DFT results

compound & symmetry & system & theory & ionisation energy [eV] & observed \\
\hline
NaLuO2 & R-3m & (10-14)-oriented surface & r2SCAN & 4.50 & - \\
K2PdH4 & I4/mmm & (101) surface & r²SCAN+rVV10 & 4.46 & - \\
dolomite-type barium titanium borate & R-3 & (10-14)-oriented surface & r²SCAN+rVV10 & 6.21 & - \\
CsSiN2H & Immm & (110)-oriented surface & r²SCAN+rVV10 & 2.50 & - \\
α-yttrium fluorosulfide & P4/nmm & (001)-oriented surface & r2SCAN & 6.95 & - \\
TlBiCl6 & C2/m & (010)-oriented surface & vdW-DF3-opt2 & 7.75 & - \\
Cs2CeB6O12 & R-3 & (0001) surface & r²SCAN+rVV10 & 6.04 & - \\
Ba3SiO & Pnma & (100) surface & r²SCAN+rVV10 & 1.78 & - \\
Sr2PdAs2 & Immm & (110) surface & r2SCAN & 2.60 & - \\
BiSBr (bismuth sulfobromide) & Pnma & (100)-oriented surface & r²SCAN+rVV10 & 6.99 & - \\
brannerite-type magnesium metavanadate & C2/m & (001)-oriented surface & r2SCAN & 7.42 & - \\
2H-molybdenum disulphide & P6_3/mmc & (0001)-oriented surface & r²SCAN+D4 & 5.68 & MoS2 (2H monolayer, P63/mmc): ionisation energy 6.02 eV (monolayer, UPS) \\
BeCN2 & Pbcm & (001)-oriented surface & r²SCAN+rVV10 & 5.61 & - \\
BaAgP & P6_3/mmc & (10-12)-oriented surface & r2SCAN & 3.04 & - \\
CsYBe4N4 & P4/nbm & (001)-oriented surface & r²SCAN+rVV10 & 1.27 & - \\
ScAl3SiC4 & P3m1 & (11-20) surface & r2SCAN & 4.62 & - \\